DFT results

| compound | symmetry | system | theory | remark | result | experimental value |
|---|---|---|---|---|---|---|
| Ra2AsI | No. 166 | - | PET-MAD-S 1.6 (machine-learned potential) | - | volume per atom 47 Å3/atom | - |
| Hf2CGe | R3m | - | vdW-DF3-opt1 | - | enthalpy of formation -0.9 eV per atom | - |
| Cs2Al2P2S | C2/m | - | hybrid DFT (HSE06) | - | calculated band gap E_g 2.6 eV | - |
| CaLa2InS | No. 123 | - | DFT (r2SCAN) | without LO-TO splitting | top zone-centre optical mode 396 cm-1 | - |
| KTaSe2 | No. 187 | - | PET-OMat-S+D3(BJ) (machine-learned potential) | without LO-TO splitting | top zone-centre optical mode 272 cm-1 | - |
| MgCd3Zn3S7 | R3m | - | DFT-PBEsol | - | electron band mass 0.16 m0 | - |
| Ti4InC2As | P-6m2 | - | DFT (r2SCAN) | - | enthalpy of formation -0.9 eV per atom | - |
| CaBr2Cl2 | No. 2 | - | hybrid DFT (HSE06) | doubtful: it includes the strain energy of another functional's geometry | mixing enthalpy with respect to P-1 CaCl4 and P-1 CaBr4 -16.45 meV per atom | - |
| Fe2Pt3 | No. 139 | - | BLYP | - | net magnetic moment μ 1.4 μB per atom | - |
| NiSn | P63/mmc | - | optB88-vdW | - | volume per atom 18 Å3/atom | volume 18.18 Å³/atom (diffraction) |
| AgCuAl2Te4 | No. 82 | ε_biax = +3% in the (100) plane | DFT-PBEsol | doubtful | static ε_r 12 | - |
| Al2PN | P4/mmm | - | optB88-vdW | - | mean density of states in a window of roughly ±0.4 eV centred on E_F 0.196 states/eV per atom | - |